First-principles data

HISS run on Tl2PtCl5Br(100) surface (No. 107), 13.8 Å thick layer finished: calculated band-gap energy = 3.33 eV
r²SCAN run on LaCoIrGe2(100) surface (No. 119), 6.1 Å thick layer finished: calculated band-gap energy = 0.00 eV
PBEsol run on CaZnPH(11-20) surface (No. 166), 8.0 Å thick layer finished: calculated band-gap energy = 1.16 eV
HSE06 run on ordered Cd0.6Zn0.4Te(010) surface (No. 8), 8.9 Å thick layer finished: calculated band-gap energy = 2.35 eV; vs observed: Cd0.6Zn0.4Te (alloy, F-43m): band gap = 1.84 eV (film, 4.5 K, exciton photoluminescence plus binding energy)
HSE06 run on Ta8Sn (I4/mmm), (110) surface, 20.8 Å film finished: calculated band-gap energy = 0.00 eV
PBEsol run on PdCo2Ge2 (P4/mbm), (100) surface, 10.2 Å film finished: calculated band-gap energy = 0.00 eV
r²SCAN run on Yb3Co(100) surface (No. 62), 3.6 Å thick layer finished: calculated band-gap energy = 0.00 eV
PBEsol run on Mn5Al(100) surface (No. 65), 5.8 Å thick layer (remark: doubtful) finished: calculated band-gap energy = 0.00 eV